{"formula": "BaPb3S4", "sg": "Cmmm", "case": "+0.8% uniaxial strain along [010]", "xc": "DFT-r2SCAN", "average volume per atom [A^3/atom]": 28.4}
{"formula": "N3TaZn2", "sg": "Cmc21, #36", "xc": "DFT-PBEsol", "average volume per atom [A^3/atom]": 12.4}
{"formula": "CuGaIrPd", "sg": "F-43m, #216", "case": "at 2.5 GPa", "xc": "DFT-HSE06", "average volume per atom [A^3/atom]": 13.3}
{"formula": "ScZrRhCu", "sg": "F-43m", "case": "at 12 GPa", "xc": "r2SCAN+D3(BJ)-ATM", "average volume per atom [A^3/atom]": 15.8}
{"formula": "Sr2PdPtAs2", "sg": "Pc", "xc": "DFT-PBEsol", "average volume per atom [A^3/atom]": 22.7}
{"formula": "Ag2BaSn2", "sg": "I4/mmm, #139", "case": "(100) biaxial strain, ε = +0.75%", "experimental value": "unstrained Ag2BaSn2 (I4/mmm): volume 26.26 Å³/atom (diffraction)", "xc": "PET-OMAD-S (machine-learned potential)", "average volume per atom [A^3/atom]": 26.2}
{"formula": "AgCuGa2Se2Te2", "sg": "C2, #5", "xc": "DFT-r2SCAN", "average volume per atom [A^3/atom]": 26.1}
{"formula": "Au2BrCs6I3", "sg": "C2, #5", "xc": "PET-OMat-S (machine-learned potential)", "average volume per atom [A^3/atom]": 56.0}
{"formula": "PtTe2", "sg": "P-3m1", "experimental value": "volume 24.43 Å³/atom (diffraction)", "xc": "PET-OMAD-S (machine-learned potential)", "average volume per atom [A^3/atom]": 24.5}
{"formula": "Mg3SnO", "sg": "Pm-3m", "xc": "MACE-MPA-0 (machine-learned potential)", "average volume per atom [A^3/atom]": 16.3}
{"formula": "NaAgLiSb", "sg": "P63mc", "case": "-1% biaxial strain in the (0001) plane", "xc": "DFT-HSE06", "average volume per atom [A^3/atom]": 21.7}
{"formula": "GeSi2W6", "sg": "P-62m, #189", "xc": "HSEsol", "average volume per atom [A^3/atom]": 14.5}
{"formula": "MgCdSnS3", "sg": "P3m1", "xc": "r2SCAN+D3(BJ)", "average volume per atom [A^3/atom]": 20.6}
{"formula": "half-Heusler PtSnTi", "sg": "F-43m, #216", "experimental value": "volume 19.48 Å³/atom (diffraction)", "xc": "DFT-PBEsol", "average volume per atom [A^3/atom]": 19.4}
{"formula": "BaMg2SeS2", "sg": "Immm", "case": "-1.5% uniaxial strain along [001]", "xc": "DFT-PBEsol", "average volume per atom [A^3/atom]": 23.4}
{"formula": "CoPt4", "sg": "I4/mmm, #139", "xc": "DFT-PBEsol", "average volume per atom [A^3/atom]": 14.2}